Simulation summary

When GaIn3BN5 in #160 is calculated with BLYP (remark: doubtful: the gap is so narrow that the bands may be inverted), the hole mass (harmonic mean over directions) is 0.123 m_e.
We ran SCAN on AuSbS2 in #12 (remark: doubtful) and found that its mean Fermi velocity is 8.837 10⁵ m/s.
We ran DFT-PBE on ZrCaSb2 in #166 (lattice parameters set to CaZrBi2 values) and found that its density of states within about 0.2 eV of the Fermi level is 0.257 states/eV per atom and its mean Fermi velocity is 5.325 10⁵ m/s.
We ran PBE+D3(BJ) on InCuP2Se6 in #163 (+1.5% equibiaxial strain in (0001)) (remark: doubtful: the gap is so narrow that the bands may be crossed or inverted) and found that its calculated smallest direct gap is 0.086 eV.
When CoRh4Fe5 in #83 is calculated with DFT-PBE, the density of states within about 0.2 eV of the Fermi level is 0.901 states/eV per atom, the spin polarisation near the Fermi level is -76.60 % and the largest spin moment on one atom is 3.209 μB.
We ran DFT-PBEsol on Ge3Si in #12 (-1% equibiaxial strain in (001)) and found that its longest distance from Si to its first shell of neighbours is 2.417 Å and its strain normal to the (001) plane is 0.651 %.
When Zr2SrBaO6 in #123 (under 2 GPa) is calculated with WC, the calculated band gap is 3.17 eV.
We ran HSE06@PBE on 2H-WTe2 in P63/mmc (+1.5% uniaxial strain along [1-100], other dimensions held) and found that its calculated band gap is 1.17 eV. Experimentally, WTe2 (1T' monolayer, Pmn21) has a band gap of 0.06 eV (monolayer, film, doped, ARPES).
We ran r²SCAN+rVV10 on Ga3V3As8 in P-6 and found that its volume is 23.2 Å³/atom.
We ran r²SCAN+D3(BJ) on Zn2PF in #187 and found that its volume is 16.4 Å³/atom.
When m-ZrO2 (+2% equibiaxial strain in (001)) is calculated with HSE06@PBE, the calculated band gap is 5.52 eV. Measurements on unstrained ZrO2 (P21/c) find a band gap of 5.5 eV.
When MnNaAs in #129 (+2.4% (110) biaxial strain, out-of-plane dimension fixed) is calculated with DFT-PBEsol, the largest spin moment on one atom is 3.401 μB, the energy relative to the unstrained cell is 6.012 meV/atom and the mean in-plane stress, positive in tension is 2.065 GPa. In experiments on unstrained MnNaAs (PbFCl type, P4/nmm), the ordered moment is 4.01 μB (for Mn, extrapolated to 0 K).
When cubic V3Si is calculated with DFT-PBEsol, the volume is 12.6 Å³/atom. Experiment gives it a volume of 13.03 Å³/atom (diffraction).
When wurtzite HgTe in P63mc (-1.2% biaxial strain in the (11-20) plane) is calculated with DFT-PBE, the volume is 36.5 Å³/atom. When unstrained HgTe (F-43m) is measured, the volume is 34.01 Å³/atom (diffraction).
We ran hybrid DFT (HSE06) on Ga2InSc2Al2N7 in #44 and found that its calculated band gap is 2.50 eV.
When Nb5HfCN5 in #156 (under 8 GPa) is calculated with revTPSS, the density of states within about 0.4 eV of the Fermi level is 0.391 states/eV per atom.
When Sn6MgO7 in #12 (lattice parameters set to MgZn6O7 values) is calculated with DFT-PBEsol, the calculated band gap is 0.00 eV.
We ran MACE-MPA-0 (machine-learned potential) on Al2ThC in #166 (remark: without LO-TO splitting) and found that its highest zone-center phonon frequency is 1013 cm-1.
When Sc3InN4 in C2/m (C2/m order with 42% unlike pairs) is calculated with DFT (r2SCAN), the lattice constant a is 11.17 Å, the lattice constant b is 6.437 Å, the lattice constant c is 5.559 Å, the density is 5.388 g/cm³ and the mean distance to the nearest neighbour is 2.241 Å.
When ZrSi in #225 is calculated with DFT-PBE, the elastic constant C44 is 22.11 GPa.
We ran WC on TaLaO4 in #65 and found that its volume is 14.7 Å³/atom. When TaLaO4 (Cmc21) is measured, the volume is 13.70 Å³/atom (diffraction).
When Pb4C3Ge in #215 (under uniaxial strain of +0.75% in the [110] direction) is calculated with DFT-PBE, the volume is 22.4 Å³/atom.
When AlIn2Sb2As in #156 (-1.2% equibiaxial strain in (0001)) is calculated with DFT-PBEsol, the volume is 29.9 Å³/atom.
We ran DFT-PBEsol on Ga2AsSb in #31 and found that its elastic Debye temperature is 284.7 K.
We ran non-SCC DFTB (tight binding) on SiO2 in #15 and found that its volume is 13.9 Å³/atom. Measurements on SiO2 (C2/c) find a volume of 17.22 Å³/atom (diffraction).
We ran DFT-PBE on AlInCd3O6 in #160 (remark: doubtful: it includes the strain energy of another functional's geometry) and found that its formation energy is -1.37 eV/atom.
When NiPdCoFe in #47 (ε = +3% along [010], all other strain components zero) is calculated with DFT-PBEsol, the net magnetic moment is 1.42 μB/atom. Measurements on unstrained NiPdCoFe (alloy, Fm-3m) find a saturation moment per atom of 1.453 μB (50 K, isothermal magnetization).
We ran DFT-PBE on ZrHf2C3 in #63 (-1.6% equibiaxial strain in (001)) and found that its longest distance from C to its first shell of neighbours is 2.352 Å and its strain normal to the (001) plane is 0.657 %.
We ran DFT-PBEsol on KCsCl2 in #166 (+1% (0001) biaxial strain, out-of-plane dimension fixed) and found that its lowest optical phonon at the zone centre (negative if imaginary) is 65.96 cm⁻¹, its mean electronic relative permittivity is 2.447, its long-wavelength refractive index (mean over directions) is 1.564 and its birefringence (extraordinary less ordinary index) is 0.003.
When In4BP5 in #8 is calculated with PET-OMAD-S (machine-learned potential) (remark: without LO-TO splitting), the highest zone-center phonon frequency is 672 cm-1.
We ran DFT-PBEsol on Ni3TaGeSi3 in #6 (-0.75% equibiaxial strain in (001)) and found that its volume is 13.1 Å³/atom.
When AcH2 in #225 (under uniaxial strain of -0.75% in the [111] direction) is calculated with DFT-PBEsol, the lowest optical phonon at the zone centre (negative if imaginary) is 816.7 cm⁻¹.